First-principles data

With r2SCAN, we obtain for Re2RuC (P-6m2) an atomic volume of 12.1 A^3/atom.
Calculations on Mg3Pd (P63/mmc) with r2SCAN yield an atomic volume of 19.4 A^3/atom. In experiments on Mg3Pd (P63cm), the volume is 19.39 Å³/atom (293 K, diffraction).
Calculations on CrRu3Si3Te (R3) (no spin) with r2SCAN yield an atomic volume of 14.2 A^3/atom.
Calculations on CaZrIr4 (F-43m) with PBE yield an atomic volume of 17.5 A^3/atom.
Calculations on BaAg2SnS4 (I222) with r2SCAN+rVV10 yield an atomic volume of 24.7 A^3/atom. Experimentally, it has a volume of 24.78 Å³/atom (diffraction).
With r2SCAN+D4, we obtain for GeP (germanium monophosphide) (I4mm) an atomic volume of 17.7 A^3/atom. In experiments on GeP (C2/m), the volume is 20.75 Å³/atom (90 K, diffraction).
Calculations on LiPtPb (P63/mmc) with r2SCAN yield an atomic volume of 18.9 A^3/atom.
Calculations on ordered In0.5Al0.5N (I-42d) with r2SCAN yield an atomic volume of 12.7 A^3/atom.